| formula | space group | method | result | experiment |
|---|---|---|---|---|
| Si: silicon with 3 Au added and 1 Si removed, in charge state −1, structure 6412eb | - | Our DFT code (PBEsol) | energy change from the start -0.72 eV | - |
| Na2HfI6 | R-3 | r2SCAN+rVV10 | net magnetic moment μ 0.00 μB/atom | - |
| B2 BeRh | - | DFT-r2SCAN | net magnetic moment μ 0.00 μB/atom | - |
| Sc2O2ICl | Pmmn, no. 59 | HSE06+D3 | computed minimum vertical gap between the valence and conduction bands 3.27 eV; density ρ 3.95 g cm⁻³; energy above the lowest-energy combination of other phases 35 meV atom⁻¹ | - |
| Chevrel-phase Mo6PbSe8 | - | r2SCAN+rVV10 | volume 21.1 Å³ per atom | - |
| Al6Ca4O12Te | I-43m, no. 217 | DFT-r2SCAN | net magnetic moment μ 0.00 μB/atom | - |
| 4H-SiC, doped with 10^20.5 cm⁻³ Al, grown at 1900 °C with anion share 0.8 | - | VASP (PBEsol) | log₁₀ of the free-hole density nh in cm⁻³ 20.50; acceptor ionisation energy 0.160 eV; log10 of the solid solubility limit in atoms/cm³ 20.40; dopant supersaturation 0.0857 eV | - |
| GaInS3 | Cc, no. 9 | DFT-HSE06 | computed energy band gap 3.02 eV | GaInS3 (P61): band gap 2.73 eV (imaging spectroscopic ellipsometry) |
| SiH(NMe2)3, 180 °C | - | Our DFT code (PBE-D3) | E_saddle (oxide) 0.16 eV; reaction energy on the oxide surface -0.71 eV; log10 hole-coating exposure (Pa·s) 4.93; log₁₀ θ (slower surface) -5.50 | - |
| K3BN2 | P21/c | DFT-HSE06 | computed energy band gap 2.77 eV | - |
| Pt3GdGe | P4mm, no. 99 | DFT-r2SCAN | density ρ 14.42 g cm⁻³; energy above the lowest-energy combination of other phases -14 meV atom⁻¹; cohesive energy of the solid 5.96 eV per atom; Fermi-level density of states 0.41 per eV per atom | - |
| F–Si–NH–Si–NH2 dimers at −1% strain | - | VASP (PBE, half hole) | ΔEB(N 1s) -0.36 eV | - |
| h⁺ in MgO at +1% and +1% strain | - | Our DFT code (PBEsol+U) | polaron binding energy 0.343 eV; activation energy for hopping 0.402 eV; optical depth of the trap 1.96 eV | - |
| YCl3 | C2/m, no. 12 | r2SCAN+D4 | density ρ 2.63 g cm⁻³; energy above the lowest-energy combination of other phases -831 meV atom⁻¹ | density 2.67 g/cm³ |
| BaBeSi | P63/mmc | DFT-PBE | net magnetic moment μ 0.00 μB/atom | - |
| BiSn2U | P4/mmm, no. 123 | DFT-r2SCAN | volume 26.9 Å³ per atom | - |